Computed values

crystal & symmetry & system & method & remark & result & observed \\
\hline
BaLaGa2Ge2 (barium lanthanum gallium germanide) & P-3m1, #164 & - & SCAN+rVV10 & - & DOS near EF (about ±0.2 eV) 0.436 states/eV per atom & - \\
Li2TlGaTe4 (lithium thallium gallium telluride) & I-4, #82 & -1% strain applied along the [001] axis & PBEsol+D3(BJ) & - & strain energy 0.178 meV per atom; uniaxial normal stress (compression negative) -0.179 GPa & - \\
Sr2TiPtO6 & I4/m & - & SCAN+rVV10 & doubtful & harmonic average of the effective mass of holes over crystal directions 1.674 mₑ & - \\
RbClF2 & C2/m, #12 & - & DFT (r2SCAN) & - & E_form -1.82 eV/atom & - \\
A15-type V3Ge & - & under +1.2% shear between [001] and [110] & hybrid DFT (HSE06) & - & calculated Eg 0.00 eV & unstrained V3Ge (Pm-3n): band gap 0 eV (a metal, no gap) \\
CaSn2Te3 (calcium tin telluride) & P-3m1, #164 & - & DFT (r2SCAN) & - & calculated smallest direct gap 0.812 eV & - \\
Be2Cd3Se5 (beryllium cadmium selenide) & R3m, #160 & in the unit cell of Be2Zn3Se5 & hybrid DFT (HSE06) & - & calculated smallest direct gap 2.279 eV & - \\
intermetallic WRuCoCu & Pmmm, #47 & - & hybrid DFT (HSE06) & without LO-TO splitting & highest Γ-point phonon frequency 280 cm⁻¹ & - \\